{"compound": "CsCl-type RhIn", "space_group": "Pm-3m", "system": "(110) biaxial strain, ε∥ = +1.6%, ε⊥ = 0", "method": "DFT-PBEsol", "remark": "without LO-TO splitting", "highest Γ-point phonon frequency [cm-1]": 171}
{"compound": "Ti3NbCN3", "space_group": "Pmm2", "method": "DFT-PBEsol", "remark": "without LO-TO splitting", "highest Γ-point phonon frequency [cm-1]": 675}
{"compound": "NiZn2Al6", "space_group": "P-62m", "method": "HISS", "remark": "without LO-TO splitting", "highest Γ-point phonon frequency [cm-1]": 333}
{"compound": "GeSnS3Te", "space_group": "P3m1", "method": "DFT (LDA)", "volume per atom [Å³/atom]": 21.5}
{"compound": "NaAlPo2", "space_group": "I4/mcm", "method": "vdW-DF-C09", "formation energy from the elements [eV per atom]": -0.49}
{"compound": "Cu2ZnPbSe4", "space_group": "I-4", "system": "at 6 GPa", "method": "optB88-vdW", "density of states within about 0.2 eV of the Fermi energy [states/eV per atom]": 0.222}
{"compound": "Zr4Fe2Ni2Bi3Sb", "space_group": "C2", "method": "M05-2X", "calculated smallest valence-to-conduction band gap at the same k-point [eV]": 3.171}
{"compound": "Li3Au3HF5", "space_group": "Cm", "method": "DFT-PBEsol", "average electron effective mass [m₀]": 1.15}
{"compound": "Pb2CdS3", "space_group": "Immm", "method": "DFT-PBEsol", "volume per atom [Å³/atom]": 23.6}
{"compound": "silicon monotelluride (SiTe)", "space_group": "Cmc2_1", "method": "r2SCAN+D3(BJ)", "volume per atom [Å³/atom]": 28.7}
{"compound": "WNi3", "space_group": "P6_3/mmc", "method": "DFT-PBEsol", "density of states within about 0.2 eV of the Fermi energy [states/eV per atom]": 0.952, "isotropic shear modulus μ (Hill approximation) [GPa]": 106.2, "Hill Young's modulus EH [GPa]": 281.5, "elastic tensor component C11 [GPa]": 434.7, "elastic tensor component C12 [GPa]": 224.9, "elastic tensor component C13 [GPa]": 152.3}
{"compound": "ordered GaTe0.25Se0.25S0.5", "space_group": "Cm", "system": "(100) biaxial strain, ε∥ = +2%, ε⊥ = 0", "method": "HSE06+D3(BJ)", "min. optical phonon freq. at Γ (imag. as negative) [cm-1]": 60.21}
{"compound": "MgSnTe2", "space_group": "R-3m", "method": "DFT-r2SCAN", "volume per atom [Å³/atom]": 29.5}
{"compound": "ordered Ga2Si0.5Ge1.5O7", "space_group": "R-3m", "system": "lattice fixed to that of In4SiGe3O14", "method": "DFT-r2SCAN", "min. optical phonon freq. at Γ (imag. as negative) [cm-1]": -168.0}
{"compound": "H2P2ZrO6", "space_group": "P-3m1", "method": "SevenNet-l3i5+D3(BJ) (machine-learned potential)", "remark": "without LO-TO splitting", "highest Γ-point phonon frequency [cm-1]": 2594}
{"compound": "Zn3AsBrCl2", "space_group": "Pm", "method": "DFT-PBEsol", "bulk modulus B [GPa]": 27}
{"compound": "LiAl2TaO6", "space_group": "Pnnm", "method": "MACE-MPA-0 (machine-learned potential)", "volume per atom [Å³/atom]": 10.2}
{"compound": "YScSe2", "space_group": "P4/mmm", "method": "DFT-HSE06", "remark": "without LO-TO splitting", "highest Γ-point phonon frequency [cm-1]": 238}
{"compound": "CsRbCaH4", "space_group": "I4mm", "method": "DFT-PBEsol", "volume per atom [Å³/atom]": 21.5}
{"compound": "SrCuSn2Si", "space_group": "I4mm", "method": "optB86b-vdW", "volume per atom [Å³/atom]": 23.1}
{"compound": "NbW2Mo3", "space_group": "Amm2", "method": "PET-OMAD-S (machine-learned potential)", "bulk modulus B [GPa]": 253}
{"compound": "HgZn5Se2Te4", "space_group": "P3m1", "method": "DFT-PBEsol", "remark": "doubtful: the gap is so narrow that the bands may be inverted", "average electron effective mass [m₀]": 0.05}
{"compound": "ordered HfTa0.5Nb0.5Ge", "space_group": "Immm", "system": "applied [001]–[010] shear of +3%", "method": "DFT-HSE06", "density of states within about 0.2 eV of the Fermi energy [states/eV per atom]": 0.330, "strain energy per atom [meV/atom]": 4.500, "shear stress τ [GPa]": 2.637}
{"compound": "bismuth dioxide (BiO2)", "space_group": "C2/c", "method": "DD-RSH-CAM", "calculated band gap [eV]": 2.90, "measured": "optical gap 2.0 eV (at an unstated temperature)"}
{"compound": "TiAgF6", "space_group": "P-1", "method": "DFT (LDA)", "highest spin magnetic moment among all atomic sites [μ_B]": 0.567}
{"compound": "ScInGa2N4", "space_group": "Cm", "method": "DFT-PBEsol", "formation energy from the elements [eV per atom]": -0.52}
{"compound": "KCaI2Br", "space_group": "P1", "system": "(001) biaxial strain, ε∥ = +3%, ε⊥ = 0", "method": "DFT-r2SCAN", "min. optical phonon freq. at Γ (imag. as negative) [cm-1]": 31.76, "average high-frequency dielectric constant": 2.794, "directionally averaged long-wavelength refractive index": 1.672}
{"compound": "GaB2P2Sb", "space_group": "P3m1", "method": "PET-MAD-S 1.6 (machine-learned potential)", "isotropic shear modulus μ (Hill approximation) [GPa]": 80.13, "Hill Young's modulus EH [GPa]": 192.7, "elastic tensor component C11 [GPa]": 217.3, "elastic tensor component C12 [GPa]": 55.66, "elastic tensor component C13 [GPa]": 40.71, "elastic tensor component C33 [GPa]": 264.0}
{"compound": "AlTe", "space_group": "R-3m", "system": "+0.75% biaxial strain in the (0001) plane", "method": "PBEsol+D3", "volume per atom [Å³/atom]": 30.2}
{"compound": "Al3P2As", "space_group": "Pmm2", "method": "DFT-PBEsol", "min. optical phonon freq. at Γ (imag. as negative) [cm-1]": 73.17, "average high-frequency dielectric constant": 8.692, "direction-averaged lattice contribution to the thermal conductivity at 300 K [W m⁻¹ K⁻¹]": 35.67, "average κL at 300 K (isotopically pure) [W m⁻¹ K⁻¹]": 35.67, "directionally averaged long-wavelength refractive index": 2.948}
{"compound": "AlB4N5", "space_group": "I-4", "system": "(001)-plane biaxial strain: +3%", "method": "PET-MAD-S 1.6 (machine-learned potential)", "direction-averaged lattice contribution to the thermal conductivity at 300 K [W m⁻¹ K⁻¹]": 130.5, "phonon thermal conductivity perpendicular to the c-axis at 300 K [W m⁻¹ K⁻¹]": 130.1, "κL along the c axis at 300 K [W m⁻¹ K⁻¹]": 131.5, "average κL at 300 K (isotopically pure) [W m⁻¹ K⁻¹]": 139.9}
{"compound": "AgNaCdSiS4", "space_group": "I-4", "method": "DFT-PBEsol", "hole effective mass (harmonic mean over directions) [m₀]": 1.183, "isotropic shear modulus μ (Hill approximation) [GPa]": 15.01, "Hill Young's modulus EH [GPa]": 41.14, "elastic tensor component C11 [GPa]": 65.04, "elastic tensor component C12 [GPa]": 47.28}